Computed values

At the DFT-HSE06 level, ordered RbNa$_{0.5}$Li$_{0.5}$Te (#115) shows a calculated smallest direct gap of 3.074 eV.
According to DFT-HSE06, BaSnSb$_{2}$O$_{8}$ (#164) has a calculated smallest direct gap of 3.216 eV.
At the HISS level, Ga$_{3}$P$_{2}$As (#31) shows a calculated smallest direct gap of 2.287 eV.
At the DFT-HSE06 level, thortveitite-type scandium pyrogermanate (#12) (ε$_{biax}$ = +1.5% in the (100) plane) shows a calculated smallest direct gap of 6.268 eV.
At the M06-2X level, ordered Ge$_{0.75}$Si$_{0.25}$O$_{2}$ (#148) (in the Sn$_{3}$SiO$_{8}$ lattice) shows a calculated smallest direct gap of 4.900 eV.
According to r²SCAN0, MgS2 (Pa-3) (+2% biaxial strain in the (001) plane) has a calculated smallest direct gap of 4.716 eV.
According to r²SCAN-L, ordered In$_{0.25}$Ga$_{0.5}$Al$_{0.25}$As (#38) (-2% [100] uniaxial strain) has a calculated smallest direct gap of 0.529 eV.
At the DFT-HSE06 level, MgCd$_{2}$Se$_{3}$ (#36) (ε$_{biax}$ = -1% in the (001) plane) shows a calculated smallest direct gap of 2.216 eV, an energy relative to the unstrained structure of 1.488 meV atom⁻¹ and a mean biaxial stress (tension positive) of -0.854 GPa.
At the DFT (LDA) level, MgPb$_{2}$S$_{2}$Se (#71) shows a calculated smallest direct gap of 1.216 eV.
According to HLE17, Zr2Pt2GeSn (R3m) has a calculated smallest direct gap of 1.251 eV.
According to r²SCANh, Mg$_{2}$ZnO$_{3}$ (#131) has a calculated smallest direct gap of 3.357 eV.
According to DFT (LDA), ordered Sc$_{0.25}$Ga$_{0.25}$Al$_{0.5}$N (#65) (at 12 GPa) has a calculated smallest direct gap of 2.143 eV.
At the r²SCAN+D3(BJ) level, Ag$_{2}$TeCl$_{6}$ (#148) shows a calculated smallest direct gap of 2.840 eV.
As measured, AlN (F-43m) has a smallest direct gap of 5.93 eV (film, spectroscopic ellipsometry). According to sX-LDA, aluminum nitride (#160) has a calculated smallest direct gap of 5.147 eV.
At the rVV10 level, SiH3Br (Cmc21) (at 2 GPa) shows a calculated smallest direct gap of 4.396 eV.
According to r²SCAN+D4, ordered In$_{0.5}$Al$_{0.5}$P$_{0.5}$Sb$_{0.5}$ (#25) (in the InGaPSb lattice) has a calculated smallest direct gap of 0.658 eV.
According to DFT-r2SCAN, CsRb$_{2}$NbSe$_{3}$Te (#8) (+3% [010] uniaxial strain) has a calculated smallest direct gap of 2.117 eV.
According to DD-RSH-CAM, ordered In$_{0.5}$Al$_{0.5}$BN$_{2}$ (#6) (in the GaAlB$_{2}$N$_{4}$ lattice) has a calculated smallest direct gap of 4.606 eV.
According to r²SCAN+D3(BJ), VNICl$_{3}$ (#2) has a calculated smallest direct gap of 1.332 eV.
According to GW (G0W0@r²SCAN), HgZnSe2 (Pmn21) has a calculated smallest direct gap of 0.667 eV.
At the rVV10 level, In2GeCl2Br2 (Immm) shows a calculated smallest direct gap of 1.821 eV.
As measured, Mg0.2Zn0.8O (alloy, Fm-3m) has a smallest direct gap of 4.73 eV (film, abstract says band gap). According to N12-SX, ordered Mg$_{0.2}$Zn$_{0.8}$O (#119) has a calculated smallest direct gap of 2.938 eV.
At the DFT-PBEsol level, B$_{2}$PAs (#122) (-3% [110] uniaxial strain) shows a calculated smallest direct gap of 0.893 eV.
At the r²SCAN+D3(BJ) level, Ca$_{2}$AuO$_{2}$Br (#166) (ε$_{biax}$ = -3% in the (0001) plane) shows a calculated smallest direct gap of 3.371 eV.
At the HSE06+D3 level, SnH$_{3}$Cl (#36) (at 4 GPa) shows a calculated smallest direct gap of 5.583 eV.
According to DFT-HSE06, CsRb2Na3Sb2 (R-3m) has a calculated smallest direct gap of 0.910 eV.
At the M06-HF level, In$_{2}$AlN$_{3}$ (#119) (ε$_{biax}$ = +1.5% in the (001) plane) shows a calculated smallest direct gap of 7.756 eV.
When unstrained CdS (sphalerite, F-43m) is measured, the band gap is 2.4 eV. According to TASK, zinc blende cadmium sulphide (#216) (+0.8% [111] uniaxial strain) has a calculated smallest direct gap of 2.590 eV.
According to DFT-HSE06, Ag$_{2}$PbGeCl$_{6}$ (#146) has a calculated smallest direct gap of 4.304 eV.
According to DFT-HSE06, Ge$_{5}$Si (#156) (+1.6% [0001] uniaxial strain, lateral dimensions fixed) has a calculated smallest direct gap of 1.060 eV.
According to GLLB-SC, MgZnCdSnSe$_{4}$ (#82) has a calculated smallest direct gap of 2.538 eV.
At the DFT-PBEsol level, ordered Ca$_{2}$NCl$_{0.5}$I$_{0.5}$ (#166) shows a calculated smallest direct gap of 2.301 eV.